Task: estimate the r2SCAN meta-GGA result for Ag1 Co1 Ga1 Zn1 [#216].
Answer: mass density 8.910 g/cc, average distance from each atom to its closest neighbor 2.634 angstrom, cell parameter a 6.083 angstrom and average of the 8 shortest interatomic distances from the Ag site 2.634 angstrom

Q: What does HSE06 hybrid DFT give for Cd1 O2 Sr1 [#123] (lattice parameters set to SrCuO2 values)?
A: The computed band gap Eg is 0.00 eV.

Task: estimate the r2SCAN meta-GGA result for Y3GaAlN5 [R3m].
Answer: lowest ω_opt(Γ) (< 0 if imaginary) 23.08 cm⁻¹

Q: What does MACE-MPA-0 (machine-learned potential) give for Cu1 Ru1 Ta4 W4 [#65]?
A: The average volume per atom is 16.3 Å^3/atom.

Q: What does HSE06 hybrid DFT give for Cd1 Mg1 Se2 [#31]?
A: The computed band gap Eg is 1.92 eV.

In experiments on unstrained SrO (Fm-3m), the volume is 14.99 Å³/atom (diffraction).
Q: What does DFT (PBEsol) give for rock-salt SrO [Fm-3m] (-1.2% biaxial strain in the (110) plane)?
A: The average volume per atom is 16.6 Å^3/atom.

Task: estimate the r2SCAN meta-GGA result for Mo2 W1 [#123].
Answer: average volume per atom 15.7 Å^3/atom

Q: What does MACE-MPA-0 (machine-learned potential) give for Ag2 Te1 Y2 [#38]?
A: The average volume per atom is 26.9 Å^3/atom.